Be2SiO4 in R-3 was studied in r²SCAN+rVV10, where its V/N equals 9 A^3/atom. Experiment gives it a volume of 8.82 Å³/atom (diffraction).